{"compound": "Ba2Ag2SeTeH2", "space_group": "P4mm", "system": "on the lattice of Ba2Ag2SeTeF2", "method": "HSE06", "calculated smallest direct gap [eV]": 2.255}
{"compound": "Zn₂Ba₄As₃P", "space_group": "Cm", "method": "HSE06", "calculated smallest direct gap [eV]": 1.346}
{"compound": "SiBr₂Cl", "space_group": "C2/m", "method": "evGW@r²SCAN", "calculated smallest direct gap [eV]": 7.769}
{"compound": "ZnAg₂SiS₂Se₂", "space_group": "Fmm2", "system": "on the lattice of Ag2CdSiS2Se2", "method": "DD-RSH-CAM+SOC", "calculated smallest direct gap [eV]": 1.849}
{"compound": "Zn2SCl2", "space_group": "P-3m1", "method": "optB88-vdW", "calculated smallest direct gap [eV]": 1.972}
{"compound": "MgHgZn3S5", "space_group": "R3m", "method": "HSE06", "calculated smallest direct gap [eV]": 2.013}
{"compound": "ScInN2", "space_group": "R3m", "system": "+1.5% uniaxial strain along [0001], other dimensions held", "method": "r²SCANh", "calculated smallest direct gap [eV]": 2.205}
{"compound": "InAlO₂", "space_group": "I4mm", "system": "-2% uniaxial strain along [110]", "method": "r2SCAN", "calculated smallest direct gap [eV]": 3.178}
{"compound": "InNa₅O₄", "space_group": "P2/m", "method": "HSE06", "calculated smallest direct gap [eV]": 3.006}
{"compound": "TiZr₂Ca₃N₆", "space_group": "C2/m", "method": "HSEsol+SOC", "calculated smallest direct gap [eV]": 1.925, "hole mass (harmonic mean over directions) [m_e]": 0.379}
{"compound": "germanium carbide (GeC)", "space_group": "Imm2", "method": "r2SCAN", "calculated smallest direct gap [eV]": 1.920}
{"compound": "CaClI", "space_group": "C2/m", "system": "+1.5% uniaxial strain along [001]", "method": "rVV10", "calculated smallest direct gap [eV]": 3.882}
{"compound": "ZnLi₂F₄", "space_group": "I4/mmm", "method": "HSE06", "calculated smallest direct gap [eV]": 7.721}
{"compound": "Ga₄SrO₇", "space_group": "C2/c", "method": "vdW-DF2", "calculated smallest direct gap [eV]": 1.952}
{"compound": "Zn₃Mg₂Te₅", "space_group": "R3m", "method": "LDA+U", "calculated smallest direct gap [eV]": 1.360}
{"compound": "Ti₂Ba₃O₇", "space_group": "I4/mmm", "method": "DD-r²SCANH", "calculated smallest direct gap [eV]": 3.853}
{"compound": "tetradymite (Bi2Te2S)", "space_group": "R-3m", "system": "-2% uniaxial strain along [11-20]", "method": "HSE06", "calculated smallest direct gap [eV]": 0.808, "observed": "unstrained Bi2Te2S (R-3m): band gap = 0.22 eV (polycrystal, from the Seebeck coefficient against temperature)"}
{"compound": "Mg4SSe3", "space_group": "R3m", "method": "r²SCAN0+SOC", "calculated smallest direct gap [eV]": 4.573}
{"compound": "SnIn₂O₅", "space_group": "Cmcm", "method": "LDA", "calculated smallest direct gap [eV]": 1.419}
{"compound": "Rb₄PI", "space_group": "R3̄m", "method": "TASK", "calculated smallest direct gap [eV]": 1.786}
{"compound": "Al₄N₃P", "space_group": "Cm", "system": "+0.75% shear strain between [010] and [100]", "method": "PBEsol", "calculated smallest direct gap [eV]": 0.329}
{"compound": "TaCu₃S₃Se", "space_group": "R3m", "method": "evGW0@r²SCAN", "calculated smallest direct gap [eV]": 3.199}
{"compound": "BaAl2S2Se2", "space_group": "Cccm", "method": "SCAN", "calculated smallest direct gap [eV]": 3.758}
{"compound": "GaIn₂Sc₃N₆", "space_group": "P3m1", "method": "GW (G₀W₀@HSE06)", "calculated smallest direct gap [eV]": 2.493}
{"compound": "GaScCdSe₂Te₂", "space_group": "C2", "method": "r²SCAN50+SOC", "calculated smallest direct gap [eV]": 4.724}
{"compound": "Hg₄BeSe₅", "space_group": "I4̄", "method": "QSGW", "calculated smallest direct gap [eV]": 0.785}
{"compound": "TcKRb₂O₄", "space_group": "I4̄", "system": "at 5 GPa", "method": "r²SCAN0", "calculated smallest direct gap [eV]": 3.710}
{"compound": "ZnBeO₂", "space_group": "I4̄2d", "system": "+1.5% biaxial strain in the (100) plane", "method": "GLLB-SC", "calculated smallest direct gap [eV]": 4.905}
{"compound": "RbKCa2P2", "space_group": "P4mm", "method": "GW (G₀W₀@HSE06)", "calculated smallest direct gap [eV]": 3.031}
{"compound": "Ba₃SiO", "space_group": "Imma", "system": "at 3 GPa", "method": "r²SCANh", "calculated smallest direct gap [eV]": 0.461}
{"compound": "Mo₂WSe₂Te₄", "space_group": "P6̄m2", "system": "-4.5% biaxial strain in the (0001) plane", "method": "mBEEF", "calculated smallest direct gap [eV]": 0.990}
{"compound": "NaBrF₂", "space_group": "P6₃/mmc", "method": "HSE06", "calculated smallest direct gap [eV]": 3.288}